First-principles data

Calculations on the Pb<sub>3</sub>STe<sub>2</sub> (100) surface (No. 139) (11.1 Å thick film) with GGA-PBEsol yield an electron affinity of 4.4 eV. When bulk GeO2 (rutile, P42/mnm) is measured, the band gap is 4.68 eV (10 K, optical absorption). With HSE06@PBE, we obtain for the (101) surface plane of argutite (GeO<sub>2</sub>) (7.2 Å thick film) a computed band gap of 2.8 eV. With GGA-PBEsol, we obtain for the RbMnTe<sub>2</sub> (100) surface (No. 119) (4.3 Å thick film) a surface energy of 0.4 J/m². With r2SCAN+D3(BJ)-ATM, we obtain for a P<sub>Ti</sub><sup>×</sup> center in a sheet of TiPBr (simulation box of 36 atoms) a net spin moment of the cell of 0.995 μB and a largest spin moment on one atom of 0.087 μB. Calculations on ordered Al<sub>0.75</sub>Ga<sub>0.25</sub>Sb (No. 215) with DFT-LDA yield a volume of 28 Å³ per atom. Experimentally, bulk CuAlSe2 (I-42d) has a band gap of 2.6 eV. With HSE03, we obtain for the (110) surface of chalcopyrite CuAlSe2 (I-42d) (3.9 Å film) a computed smallest direct gap of 3.255 eV. With GGA-PBEsol, we obtain for a H<sub>i</sub><sup>×</sup> center in Si<sub>2</sub>CGe (No. 156) (simulation box of 36 atoms) a density of states within about 0.4 eV of the Fermi level of 0.191 states/eV per atom. With GGA-PBEsol, we obtain for a Ru<sub>Al</sub> center in CsCl-type CoAl (substitution level 1/16) a lattice constant a of 2.833 Å, a mean distance from the doped site to its 8 nearest neighbours of 2.464 Å and a change in volume per atom of 1.096 %. Calculations on ZrTi2 (P-6m2) with EAM (force field) yield a volume of 20 Å³ per atom. Calculations on a neutral Ge vacancy (site 1 of 5) in Ge5Si3 (P3m1) (32-atom cell, Ge-rich) with GGA-PBE (remark: doubtful: it includes the strain energy of another functional's geometry) yield a defect formation energy of 1.7 eV. Experimentally, Si (diamond structure, Fd-3m) has a band gap of 1.1 eV (0 K). Calculations on Si (No. 12) with GGA-PBEsol yield a computed band gap of 0.2 eV. With MS2, we obtain for the ordered Sn<sub>0.5</sub>Ge<sub>0.5</sub>O<sub>2</sub> (001) surface (No. 88) (10.7 Å thick film) an electron affinity of 6.4 eV. Calculations on a free-standing 2D crystal of AlOCl (No. 59) (2 ML) with PET-OMAD-S+D3(BJ) (machine-learned potential) yield a cleavage energy of 0.3 J/m². With HSEsol, we obtain for a free-standing 2D crystal of Bi<sub>3</sub>SbSeSTe<sub>4</sub> a computed band gap of 1.3 eV. With MACE-MPA-0 (machine-learned potential), we obtain for the Sr<sub>4</sub>As<sub>2</sub>O (100) surface (No. 139) (4.9 Å thick film) a surface energy of 0.6 J/m². Calculations on the ordered Sn<sub>0.5</sub>Ge<sub>0.5</sub> (0001) surface (No. 166) (H-passivated thin film, t = 21.2 Å) with GGA-PBE yield a work function of 4.5 eV. Calculations on a V<sub>Mg</sub><sup>×</sup> center (site 2 of 2) in Mg<sub>4</sub>GeSiO<sub>8</sub> (No. 156) (simulation box of 28 atoms) with r²SCAN yield a net spin moment of the cell of 2 μB and a largest spin moment on one atom of 0.326 μB. In the lab, ZnO (F-43m) shows a = 4.463 Å (zinc blende). In the lab, ZnO (hexagonal, P63mc) shows a density of 5.66 g/cm³. With r²SCAN, we obtain for zinc-blende ZnO a lattice constant a of 4.564 Å, a density of 5.686 g/cm³, a mean distance to the nearest neighbour of 1.976 Å and a shortest distance between two atoms of 1.976 Å. Calculations on a V<sub>Lu</sub><sup>×</sup> center in LuNbO<sub>4</sub> (No. 13) (24-atom simulation cell, with respect to the elemental phases) with MACE-MPA-0 (machine-learned potential) yield a defect formation energy of 13.1 eV. With GGA-PBE, we obtain for the InGa<sub>2</sub>As<sub>3</sub> (010) surface (No. 44) (6.2 Å thick film) a computed band gap of 0.2 eV. With rev-vdW-DF2, we obtain for BeFeCo<sub>2</sub> (No. 225) a computed band gap of 0.0 eV. With r²SCAN, we obtain for CdZrO<sub>3</sub> (No. 161) (remark: doubtful: it includes the strain energy of another functional's geometry) an energy of formation of -2.7 eV per atom. With PBE+D4, we obtain for the theta-Al<sub>2</sub>Cu (101) surface (7.5 Å thick film) (remark: doubtful: it includes the strain energy of another functional's geometry) a surface energy of 1.6 J/m². Calculations on HfTaSe<sub>4</sub> (No. 10) with DFT-LDA yield a density of states within about 0.2 eV of the Fermi level of 0.332 states/eV per atom. With HSE06@PBE, we obtain for the ordered In<sub>0.25</sub>Al<sub>0.75</sub>As (010) surface (No. 8) (8.2 Å thick film) an ionization potential of 5.7 eV. With GGA-PBEsol, we obtain for ordered Mg<sub>0.25</sub>Zn<sub>0.75</sub>O (No. 215) a bulk modulus of 138 GPa. Calculations on the ordered Mg<sub>0.8</sub>Cd<sub>0.2</sub>Se (11-20) surface (No. 160) (8.5 Å thick film) with LAK yield an ionization potential of 6.4 eV. With r²SCAN, we obtain for a V<sub>Sb</sub><sup>×</sup> center in In<sub>3</sub>AlP<sub>3</sub>Sb (No. 160) (simulation box of 32 atoms) (remark: doubtful: the moment doesn't fit the electron count, so bands are partly filled on this k-mesh) a computed gap between filled and empty levels of 0.000 eV. Calculations on a free-standing 2D crystal of PtS<sub>2</sub> (No. 164) (number of layers: 1) with GGA-PBE yield an electron affinity of 4.5 eV. Calculations on Y<sub>2</sub>Sc<sub>2</sub>AlInN<sub>6</sub> (No. 5) with SevenNet-0 (machine-learned potential) yield an energy of formation of -1.3 eV per atom. With PET-OMat-S (machine-learned potential), we obtain for the B2 AuMg (110) surface (13.8 Å thick film) a surface energy of 0.8 J/m². Calculations on Sb substituting for Sn in TiSnS3Se (P3m1) (1 in 4) with PBE+D3(BJ) yield a substitution energy of 0.9 eV.